Simulation summary

TaW2Cr2 [I4/mmm]; DFT (PBE); atomic volume: 14.8 A^3/atom
ZnRh2O4 [Fd-3m]; revPBE; atomic volume: 11.7 A^3/atom; vs experimental value: volume 11.12 Å³/atom (diffraction)
Ge3Si5 [Pmm2], (001) in-plane biaxial strain of +2%; PET-OMat-S (machine-learned potential); atomic volume: 22.1 A^3/atom
Pb3Ti2SnO9 [Pm], (001) in-plane biaxial strain of +0.75%; DFT (r2SCAN); atomic volume: 13.2 A^3/atom